DFT results

crystal & space group & case & experiment & method & remark & result \\
\hline
Au$_{5}$AgSn$_{6}$ & P$\bar{3}$m1 & - & - & GGA-PBEsol & - & density of states N(E) averaged over approximately E$_{F}$ ± 0.4 eV 0.339 states/eV per atom \\
anatase titanium dioxide & I4$_{1}$/amd & +2% biaxial strain in the (001) plane & unstrained TiO2 (anatase, I41/amd): highest zone-centre phonon 639 cm⁻¹ (powder, Raman) & Buckingham (force field) & without LO-TO splitting & highest Γ-point phonon frequency 746 cm⁻¹ \\